{"formula": "ZrNi4Cu", "sg": "F-43m", "xc": "DFT (PBEsol)", "remark": "without LO-TO splitting", "highest zone-center phonon [cm⁻¹]": 409}
{"formula": "intermetallic Ta2Co", "sg": "#140", "xc": "HSE06 hybrid DFT", "remark": "without LO-TO splitting", "highest zone-center phonon [cm⁻¹]": 327}
{"formula": "V3GaO6", "sg": "R3", "case": "on the lattice of ScV3O6", "xc": "DFT (PBEsol)", "remark": "without LO-TO splitting", "highest zone-center phonon [cm⁻¹]": 564}
{"formula": "2H-CuYO2", "case": "+2.4% shear strain between [11-20] and [1-100]", "xc": "DFT (PBEsol)", "remark": "without LO-TO splitting", "highest zone-center phonon [cm⁻¹]": 730}
{"formula": "Mg2NiN2", "sg": "C2/m", "case": "-1.5% biaxial strain in the (001) plane", "xc": "r2SCAN meta-GGA", "remark": "without LO-TO splitting", "highest zone-center phonon [cm⁻¹]": 733}
{"formula": "ZrSn2S4Se2", "sg": "P3m1", "case": "at 1 GPa", "xc": "HSE06+D3(BJ)", "remark": "without LO-TO splitting", "highest zone-center phonon [cm⁻¹]": 369}
{"formula": "ZnSe (zinc selenide)", "sg": "#136", "xc": "r2SCAN meta-GGA", "remark": "without LO-TO splitting", "highest zone-center phonon [cm⁻¹]": 229, "experimental value": "ZnSe (zinc blende, F-43m): highest zone-centre phonon 205 cm⁻¹ (powder, 300 K, Raman scattering)"}
{"formula": "intermetallic CoNiAgIr", "sg": "#25", "case": "+0.5% uniaxial strain along [010]", "xc": "r2SCAN meta-GGA", "remark": "without LO-TO splitting", "highest zone-center phonon [cm⁻¹]": 241}
{"formula": "Al2Na2STeSe2", "sg": "#5", "case": "on the lattice of Ag2Al2STeSe2", "xc": "r2SCAN meta-GGA", "remark": "without LO-TO splitting", "highest zone-center phonon [cm⁻¹]": 450}
{"formula": "SrN6", "sg": "Fddd", "xc": "PET-MAD-S 1.6 (machine-learned potential)", "remark": "without LO-TO splitting", "highest zone-center phonon [cm⁻¹]": 2173}
{"formula": "LaFeF6 (lanthanum iron fluoride)", "sg": "#225", "case": "-1.6% biaxial strain in the (110) plane", "xc": "DFT (PBEsol)", "remark": "without LO-TO splitting", "highest zone-center phonon [cm⁻¹]": 612}
{"formula": "wolframite-type TaScO4", "case": "+2% uniaxial strain along [100], other dimensions held", "xc": "DFT (PBEsol)", "remark": "without LO-TO splitting", "highest zone-center phonon [cm⁻¹]": 796}
{"formula": "Ba2CdIn2O6 (barium cadmium indium oxide)", "sg": "#12", "xc": "r2SCAN+D3(BJ)-ATM", "remark": "without LO-TO splitting", "highest zone-center phonon [cm⁻¹]": 668}
{"formula": "SrMg5P4 (strontium magnesium phosphide)", "sg": "#164", "xc": "r2SCAN meta-GGA", "remark": "without LO-TO splitting", "highest zone-center phonon [cm⁻¹]": 361}
{"formula": "Na3HF2", "sg": "Immm", "xc": "DFT-LDA", "remark": "without LO-TO splitting", "highest zone-center phonon [cm⁻¹]": 843}
{"formula": "NbTaAsP", "sg": "#7", "case": "+1.5% biaxial strain in the (010) plane", "xc": "SevenNet-l3i5 (machine-learned potential)", "remark": "without LO-TO splitting", "highest zone-center phonon [cm⁻¹]": 346}
{"formula": "Au2Te2Se", "sg": "C2/m", "xc": "DFT (PBEsol)", "remark": "without LO-TO splitting", "highest zone-center phonon [cm⁻¹]": 129}
{"formula": "Na3MnH6", "sg": "R-3", "xc": "r2SCAN meta-GGA", "remark": "without LO-TO splitting", "highest zone-center phonon [cm⁻¹]": 1788}
{"formula": "NbTaAsN", "sg": "#25", "xc": "PET-OMAD-S (machine-learned potential)", "remark": "without LO-TO splitting", "highest zone-center phonon [cm⁻¹]": 516}
{"formula": "intermetallic HfIr", "sg": "#123", "xc": "PBEsol+SOC", "remark": "without LO-TO splitting", "highest zone-center phonon [cm⁻¹]": 140}
{"formula": "intermetallic PtIn2", "sg": "#225", "case": "+1.5% uniaxial strain along [110]", "xc": "HSE06 hybrid DFT", "remark": "without LO-TO splitting", "highest zone-center phonon [cm⁻¹]": 139}
{"formula": "intermetallic Pd3Cu2", "sg": "#166", "case": "at 8 GPa", "xc": "MACE-MPA-0 (machine-learned potential)", "remark": "without LO-TO splitting", "highest zone-center phonon [cm⁻¹]": 250}
{"formula": "intermetallic BaSrAgBi", "sg": "#216", "case": "+4.5% biaxial strain in the (111) plane", "xc": "DFT (PBEsol)", "remark": "without LO-TO splitting", "highest zone-center phonon [cm⁻¹]": 104}
{"formula": "intermetallic Y4ZrNbZn6", "sg": "#12", "xc": "DFT (PBEsol)", "remark": "without LO-TO splitting", "highest zone-center phonon [cm⁻¹]": 195}
{"formula": "Hf4GeC2S", "sg": "#187", "xc": "PET-OMat-S (machine-learned potential)", "remark": "without LO-TO splitting", "highest zone-center phonon [cm⁻¹]": 583}
{"formula": "ZrCaGeO5", "sg": "#15", "xc": "DFT (PBEsol)", "remark": "without LO-TO splitting", "highest zone-center phonon [cm⁻¹]": 838}
{"formula": "Hf2Zr2O (hafnium zirconium oxide)", "sg": "#123", "xc": "DFT (PBEsol)", "remark": "without LO-TO splitting", "highest zone-center phonon [cm⁻¹]": 466}
{"formula": "Li4HF3", "sg": "#221", "xc": "AM05", "remark": "without LO-TO splitting", "highest zone-center phonon [cm⁻¹]": 936}
{"formula": "In2GaAlAs4 (indium gallium aluminum arsenide)", "sg": "#156", "case": "on the lattice of In2GaAlP4", "xc": "HSE06 hybrid DFT", "remark": "without LO-TO splitting", "highest zone-center phonon [cm⁻¹]": 408}
{"formula": "YZn2Ge2 (yttrium zinc germanide)", "sg": "#164", "xc": "DFT (PBEsol)", "remark": "without LO-TO splitting", "highest zone-center phonon [cm⁻¹]": 221}
{"formula": "MgTi5", "sg": "P-6m2", "case": "at 10 GPa", "xc": "EAM (force field)", "remark": "without LO-TO splitting", "highest zone-center phonon [cm⁻¹]": 363}
{"formula": "intermetallic Mg2NiZn3", "sg": "#166", "xc": "PET-OMat-S (machine-learned potential)", "remark": "without LO-TO splitting", "highest zone-center phonon [cm⁻¹]": 294}